[HSEsol] CdBaOTe [P63mc]: calculated band gap = 2.5 eV
[G0W0@r2SCAN] Rb2AgInBr6 [I4/m]: calculated excess of the least direct gap over the band gap by G0W0, before the exciton = 0.00 eV
[r2SCAN+U] V3Fe4O13 [Cm]: formation energy = -1.9 eV per atom
[r2SCAN+rVV10] CsNaH2 [P63/mmc]: net magnetic moment = 0.0 μB per atom
[DFT (r2SCAN)] BeZnMg2Se4 [I-4]: electronic permittivity by r2SCAN = 5.06
[a learned potential (on structures that it relaxed and DFT didn't)] Na2BeO2 [Ibam], ion: Na, by: vacancy, directions: 1: migration barrier for Na by vacancies along the easiest path, by a learned potential = 0.00 eV
[DFT (r2SCAN)] MgPb2F6 [P-31m]: formation energy = -2.8 eV per atom
[DFT (PBE)] C15 Co2Zr [Fd-3m]: volume = 14 Å³ per atom [experiment: volume = 13.89 Å³/atom (diffraction)]
[HSEsol] CuSiB6 [Pbcn]: formation energy = 0.0 eV per atom
[r2SCAN+rVV10] PbCs2F6 [Fm-3m]: density = 5.20 g/cm³, energy above competing phases = 40 meV/atom, cohesive energy = 3.77 eV/atom
[DFT (r2SCAN)] OsRuV [Ama2]: density = 13.85 g/cm³, cohesive energy = 6.44 eV/atom, states at Fermi level = 1.047 per eV per atom
[hybrid DFT (HSE06)] AlHTe [Pmn21]: calculated least direct gap = 3.27 eV, density = 3.09 g/cm³, energy above competing phases = 35 meV/atom